Relaxed structures from a DFT study of In on Bi's site in SrBi2Ta2O9 (Cmc21)

They can include metastable forms and reference structures, such as a clean host or a free molecule. Learned potentials proposed many of the starting structures, and made any amorphous part.

A periodic cell (Bi15InO72Sr8Ta16, charge -1, net moment 1 μB), relaxed in DD-RSH-CAM:
112
Lattice="0 0 -11.1166 0 11.1055 -5.5583 12.5713 -2.7764 0" pbc="T T T"
O 1.659 8.346 -15.455
O 10.512 8.364 -15.51
O 6.214 8.508 -15.132
O 3.881 7.306 -14.162
O 12.562 3.928 -14.111
O 8.676 4.542 -14.148
Ta 10.506 4.179 -14.025
Ta 2.055 6.953 -14.029
Sr 0.007 9.747 -14.019
Bi 5.017 3.944 -13.375
Bi 7.541 6.725 -13.408
Bi 5.051 9.537 -13.447
O 10.506 2.729 -12.731
O 1.675 2.752 -12.667
O 2.035 5.522 -12.718
O 10.898 5.515 -12.666
O 1.671 8.302 -12.674
O 10.518 8.28 -12.732
O 6.222 8.15 -12.362
O 6.218 2.58 -12.32
O 6.338 5.368 -12.339
O 8.676 1.008 -11.362
O 3.895 3.864 -11.374
O 8.683 6.587 -11.382
O 3.887 9.352 -11.377
O 12.561 1.617 -11.318
O 12.567 7.17 -11.326
Ta 2.064 9.71 -11.25
Sr 0.004 1.377 -11.229
Ta 10.508 1.379 -11.243
Ta 2.071 4.157 -11.242
Sr 0.003 6.923 -11.241
Ta 10.512 6.93 -11.244
Bi 7.554 -1.182 -10.62
In 5.118 1.587 -10.634
Bi 7.535 4.346 -10.609
Bi 5.035 7.168 -10.645
O 2.039 0.01 -9.915
O 10.889 0.032 -9.889
O 1.689 2.799 -9.89
O 10.496 2.817 -9.947
O 2.05 5.582 -9.933
O 10.899 5.58 -9.89
O 1.669 8.35 -9.897
O 10.518 8.367 -9.948
O 6.347 5.758 -9.578
O 6.217 8.537 -9.573
O 6.36 0.152 -9.529
O 6.313 2.983 -9.472
O 12.556 -1.611 -8.551
O 8.685 -1.031 -8.594
O 12.566 3.921 -8.554
O 8.689 4.57 -8.583
O 3.883 7.323 -8.596
Ta 10.52 -1.378 -8.461
Ta 2.098 1.408 -8.472
O 3.899 1.781 -8.505
Sr 0.001 4.172 -8.457
Ta 10.514 4.177 -8.463
Ta 2.061 6.957 -8.463
Sr 0.003 9.736 -8.464
Bi 7.515 1.198 -7.903
Bi 5.036 3.915 -7.916
Bi 7.54 6.726 -7.857
Bi 5.035 9.524 -7.844
O 2.041 -0.033 -7.155
O 10.501 2.731 -7.171
O 2.058 5.517 -7.158
O 10.507 8.279 -7.176
O 10.888 -0.035 -7.103
O 1.654 2.749 -7.112
O 10.91 5.514 -7.107
O 1.658 8.298 -7.114
O 6.342 -0.178 -6.796
O 6.223 2.583 -6.782
O 6.355 5.349 -6.802
O 6.21 8.127 -6.792
O 8.678 1.001 -5.786
O 12.564 1.623 -5.768
O 3.877 3.758 -5.796
O 8.685 6.556 -5.82
O 12.569 7.177 -5.774
O 3.876 9.292 -5.817
Sr 0.004 1.37 -5.69
Ta 10.497 1.375 -5.685
Ta 2.061 4.144 -5.689
Sr 0 6.917 -5.679
Ta 10.512 6.93 -5.688
Ta 2.062 9.71 -5.683
Bi 7.545 -1.151 -5.08
Bi 5.019 1.606 -5.088
Bi 7.523 4.357 -5.091
Bi 5.023 7.133 -5.087
O 2.051 0.025 -4.372
O 10.504 2.816 -4.388
O 2.051 5.576 -4.376
O 10.905 0.027 -4.328
O 1.658 2.794 -4.331
O 10.898 5.582 -4.331
O 6.342 0.198 -4.006
O 6.222 2.958 -4.013
O 6.348 5.736 -4.02
O 8.686 -1.014 -3.046
O 0 1.152 -2.981
O 3.881 1.769 -3.05
Ta 10.511 -1.375 -2.908
Ta 2.06 1.401 -2.901
Sr -0.001 4.182 -2.903
Bi 7.522 1.195 -2.286
O 2.056 -0.043 -1.601
O 10.894 -0.038 -1.547
O 6.374 -0.21 -1.234

A periodic cell (Bi15InO72Sr8Ta16, charge -2), relaxed in DD-RSH-CAM with forces of up to 0.17 eV/Å left:
112
Lattice="0 0 -11.1166 0 11.1055 -5.5583 12.5713 -2.7764 0" pbc="T T T"
O 1.649 8.349 -15.451
O 10.518 8.368 -15.501
O 6.219 8.473 -15.159
O 3.875 7.279 -14.163
O 12.542 3.944 -14.127
O 8.677 4.552 -14.14
Ta 10.502 4.184 -14.024
Ta 2.052 6.964 -14.033
Sr 0.006 9.756 -14.016
Bi 5.102 9.573 -13.499
Bi 5.064 3.979 -13.406
Bi 7.565 6.739 -13.418
O 10.505 2.739 -12.716
O 1.705 2.767 -12.653
O 1.953 5.547 -12.715
O 10.893 5.521 -12.66
O 1.669 8.312 -12.672
O 10.561 8.291 -12.72
O 6.336 2.681 -12.388
O 6.346 5.409 -12.351
O 6.24 8.173 -12.384
O 3.912 4.073 -11.416
O 8.687 6.633 -11.408
O 3.882 9.367 -11.369
O 8.677 1.005 -11.343
O 12.551 1.602 -11.296
O 12.563 7.152 -11.306
Sr 0.023 1.392 -11.221
Ta 10.514 1.383 -11.236
Ta 2.095 4.181 -11.243
Sr 0.007 6.925 -11.236
Ta 10.514 6.929 -11.238
Ta 2.069 9.71 -11.242
In 4.847 1.376 -10.815
Bi 5.049 7.159 -10.674
Bi 7.585 -1.208 -10.622
Bi 7.475 4.258 -10.629
O 2.036 -0.003 -9.875
O 10.879 0.035 -9.88
O 1.76 2.807 -9.876
O 10.49 2.819 -9.933
O 2 5.595 -9.923
O 10.881 5.575 -9.884
O 1.663 8.351 -9.888
O 10.545 8.365 -9.937
O 6.326 5.72 -9.597
O 6.223 8.527 -9.577
O 6.374 0.054 -9.488
O 6.335 2.919 -9.435
O 12.559 -1.587 -8.565
O 8.697 -1.061 -8.579
O 8.682 4.563 -8.566
O 3.879 7.308 -8.613
Ta 10.53 -1.373 -8.451
O 12.554 3.932 -8.535
Sr 0.005 4.184 -8.459
Ta 10.504 4.181 -8.454
Ta 2.062 6.964 -8.455
Sr 0.005 9.742 -8.459
Ta 2.099 1.419 -8.439
O 3.876 1.781 -8.249
Bi 7.477 1.218 -7.989
Bi 5.034 3.861 -7.959
Bi 7.53 6.689 -7.881
Bi 5.074 9.519 -7.873
O 10.491 2.736 -7.156
O 2.055 5.521 -7.151
O 10.514 8.292 -7.168
O 1.981 -0.026 -7.129
O 10.894 -0.024 -7.095
O 1.599 2.763 -7.094
O 10.901 5.525 -7.103
O 1.656 8.304 -7.109
O 6.335 -0.144 -6.795
O 6.237 2.59 -6.773
O 6.356 5.329 -6.807
O 6.199 8.096 -6.805
O 12.556 1.646 -5.751
O 3.861 3.746 -5.785
O 8.684 6.578 -5.833
O 12.569 7.184 -5.768
O 3.868 9.262 -5.801
O 8.687 0.976 -5.739
Sr 0.003 1.36 -5.675
Ta 10.495 1.376 -5.675
Ta 2.054 4.144 -5.684
Sr 12.565 4.151 -5.678
Ta 10.507 6.94 -5.686
Ta 2.071 9.72 -5.674
Bi 7.562 -1.129 -5.105
Bi 5.025 1.591 -5.13
Bi 7.518 4.338 -5.116
Bi 5.024 7.103 -5.11
O 2.043 0.026 -4.355
O 10.487 2.817 -4.374
O 2.038 5.577 -4.37
O 10.928 0.029 -4.321
O 1.65 2.796 -4.32
O 10.883 5.59 -4.33
O 6.232 2.944 -4.056
O 6.349 0.194 -4.009
O 6.349 5.71 -4.028
O 8.706 -1.025 -3.081
O 3.888 1.765 -3.069
O 0.009 1.163 -2.957
Ta 10.523 -1.37 -2.906
Ta 2.079 1.408 -2.895
Sr 0.007 4.193 -2.898
Bi 7.554 1.217 -2.297
O 2.051 -0.038 -1.586
O 10.887 -0.028 -1.542
O 6.46 -0.264 -1.282

A periodic cell (Bi15InO72Sr8Ta16), relaxed in HSE06:
112
Lattice="0 0 -11.1166 0 11.1055 -5.5583 12.5713 -2.7764 0" pbc="T T T"
O 10.522 8.362 -15.516
O 1.665 8.326 -15.445
O 6.226 8.503 -15.11
O 8.653 4.516 -14.153
O 3.908 7.303 -14.162
O 0.004 6.673 -14.054
Ta 10.495 4.162 -14.017
Ta 2.077 6.925 -14.011
Sr 0.002 9.727 -14.016
Bi 5.008 9.587 -13.47
Bi 4.983 3.947 -13.386
Bi 7.489 6.771 -13.449
O 10.471 2.695 -12.744
O 2.164 5.449 -12.732
O 10.871 5.498 -12.653
O 10.46 8.25 -12.749
O 1.693 8.267 -12.654
O 6.238 8.213 -12.351
O 6.169 2.565 -12.278
O 6.286 5.412 -12.325
O 0.009 9.96 -11.356
O 8.639 1.01 -11.337
O 3.886 3.548 -11.29
O 0.011 4.402 -11.338
O 8.649 6.569 -11.315
O 3.922 9.328 -11.345
Ta 2.081 9.7 -11.25
Sr 12.542 -1.436 -11.241
Ta 10.471 1.363 -11.245
Ta 2.049 4.108 -11.235
Sr 12.57 4.139 -11.241
Ta 10.496 6.93 -11.249
Bi 7.474 -1.139 -10.69
Bi 5.023 7.171 -10.684
In 5.176 1.818 -10.553
Bi 7.629 4.438 -10.61
O 1.969 -0.003 -9.965
O 10.473 2.819 -9.966
O 2.116 5.565 -9.962
O 10.495 8.373 -9.96
O 10.889 0.019 -9.882
O 1.601 2.787 -9.881
O 10.918 5.58 -9.894
O 1.688 8.342 -9.89
O 6.253 0.222 -9.597
O 6.249 8.502 -9.561
O 6.323 5.745 -9.536
O 6.418 3.045 -9.378
O 3.897 1.672 -8.874
O 8.637 -1.035 -8.595
O 8.697 4.612 -8.606
O 0.002 6.665 -8.567
O 3.919 7.294 -8.573
Ta 10.46 -1.385 -8.471
O 0.007 1.145 -8.489
Ta 2.077 1.376 -8.502
Ta 10.523 4.168 -8.466
Ta 2.086 6.93 -8.472
Sr 0 9.721 -8.465
Sr 12.565 1.367 -8.436
Bi 7.485 1.268 -7.912
Bi 5.103 4.087 -7.899
Bi 7.549 6.843 -7.883
Bi 4.986 9.551 -7.885
O 2.149 -0.081 -7.202
O 10.474 2.708 -7.189
O 2.09 5.477 -7.18
O 10.454 8.251 -7.188
O 10.845 -0.056 -7.096
O 1.792 2.709 -7.111
O 10.9 5.488 -7.095
O 1.67 8.256 -7.109
O 6.273 -0.114 -6.802
O 6.338 5.443 -6.795
O 6.24 8.212 -6.779
O 6.229 2.652 -6.737
O 8.635 1.041 -5.766
O 0 4.353 -5.802
O 8.655 6.546 -5.791
O 12.555 7.148 -5.815
O 3.894 9.323 -5.802
Sr 0 1.383 -5.698
Ta 10.474 1.363 -5.687
O 3.942 3.83 -5.711
Ta 2.098 4.136 -5.683
Sr 0.001 6.885 -5.672
Ta 10.496 6.91 -5.686
Ta 2.048 9.673 -5.691
Bi 7.512 -1.164 -5.128
Bi 4.991 1.629 -5.1
Bi 7.542 4.364 -5.066
Bi 5 7.144 -5.103
O 2.076 0.038 -4.404
O 10.522 2.82 -4.402
O 2.042 5.584 -4.391
O 10.874 0.02 -4.323
O 1.674 2.786 -4.333
O 10.901 5.567 -4.319
O 6.284 0.171 -4.007
O 6.302 5.722 -4
O 6.242 2.93 -3.932
O 12.558 -1.645 -2.981
O 8.637 -1.021 -3.032
O 3.892 1.771 -3.013
Ta 10.472 -1.385 -2.908
Ta 2.057 1.382 -2.903
Sr 12.56 1.378 -2.91
Bi 7.47 1.213 -2.335
O 2.087 -0.087 -1.635
O 10.873 -0.055 -1.536
O 1.648 2.717 -1.547
O 6.245 -0.135 -1.234

A periodic cell (Bi15InO72Sr8Ta16), relaxed in DD-RSH-CAM with forces of up to 0.16 eV/Å left:
112
Lattice="0 0 -11.1166 0 11.1055 -5.5583 12.5713 -2.7764 0" pbc="T T T"
O 10.556 8.338 -15.508
O 6.188 8.545 -15.114
O 8.681 4.505 -14.173
O 3.883 7.286 -14.182
O 0.006 6.684 -14.066
Ta 10.517 4.16 -14.026
Ta 2.056 6.922 -14.018
Sr 0.002 9.728 -14.027
Bi 7.487 6.762 -13.391
Bi 5.008 9.574 -13.42
Bi 4.969 3.936 -13.328
O 10.507 2.716 -12.733
O 2.127 5.469 -12.721
O 10.88 5.508 -12.677
O 1.687 8.276 -12.678
O 10.497 8.271 -12.738
O 6.202 8.173 -12.354
O 6.107 2.507 -12.266
O 6.316 5.365 -12.333
O 8.666 1.016 -11.365
O 3.897 9.331 -11.367
O 0.009 9.945 -11.366
Sr 12.542 -1.442 -11.259
Ta 10.492 1.362 -11.253
O 3.869 3.578 -11.295
Sr 12.569 4.135 -11.256
O 0.009 4.39 -11.348
O 8.674 6.576 -11.343
Ta 10.513 6.927 -11.257
Ta 2.062 9.697 -11.257
Ta 2.029 4.108 -11.239
Bi 7.47 -1.129 -10.626
Bi 5.023 7.185 -10.631
In 5.168 1.852 -10.508
Bi 7.628 4.453 -10.546
O 1.938 -0.026 -9.955
O 10.506 2.797 -9.955
O 10.896 0.005 -9.906
O 1.594 2.775 -9.903
O 2.077 5.544 -9.949
O 10.922 5.566 -9.916
O 1.679 8.331 -9.912
O 10.527 8.349 -9.949
O 6.287 0.268 -9.597
O 6.213 8.552 -9.569
O 6.367 5.806 -9.539
O 6.387 3.104 -9.365
O 3.865 1.652 -8.893
O 8.666 -1.047 -8.618
O 8.721 4.596 -8.612
O 0.004 6.68 -8.579
O 3.892 7.293 -8.593
Ta 10.484 -1.387 -8.479
O 0.004 1.155 -8.505
Ta 2.056 1.372 -8.513
Sr 12.564 1.37 -8.452
Ta 10.542 4.166 -8.472
Ta 2.064 6.931 -8.478
Sr 12.57 6.948 -8.481
Bi 7.482 1.262 -7.864
Bi 5.114 4.085 -7.843
Bi 7.552 6.835 -7.831
Bi 4.978 9.541 -7.831
O 2.111 -0.06 -7.19
O 10.519 2.729 -7.178
O 2.059 5.499 -7.168
O 10.488 8.272 -7.176
O 10.857 -0.046 -7.122
O 1.782 2.722 -7.138
O 10.909 5.5 -7.119
O 1.66 8.268 -7.132
O 6.306 -0.151 -6.808
O 6.37 5.416 -6.8
O 6.21 8.176 -6.788
O 6.192 2.619 -6.742
O 8.662 1.052 -5.801
O 0 4.334 -5.813
O 8.681 6.55 -5.806
O 12.556 7.133 -5.828
O 3.868 9.326 -5.822
Sr 0 1.376 -5.715
Ta 10.495 1.36 -5.697
O 3.916 3.83 -5.727
Ta 2.08 4.132 -5.69
Sr 0.001 6.877 -5.689
Ta 10.515 6.905 -5.694
Ta 2.027 9.669 -5.697
Bi 7.518 -1.15 -5.075
Bi 4.993 1.651 -5.039
Bi 7.541 4.369 -5.016
Bi 5 7.156 -5.049
O 2.047 0.015 -4.393
O 1.668 2.769 -4.356
O 10.557 2.795 -4.392
O 2.008 5.559 -4.382
O 1.658 8.312 -4.35
O 10.879 0.006 -4.347
O 10.91 5.553 -4.341
O 6.328 0.217 -4.013
O 6.34 5.764 -4.003
O 6.209 2.974 -3.922
O 12.559 -1.63 -2.99
O 8.662 -1.025 -3.046
O 3.868 1.765 -3.023
Ta 10.491 -1.386 -2.916
Ta 2.038 1.381 -2.909
Sr 12.561 1.38 -2.926
Bi 7.466 1.199 -2.281
O 2.052 -0.065 -1.622
O 10.882 -0.044 -1.561
O 1.648 2.729 -1.567
O 6.287 -0.185 -1.242
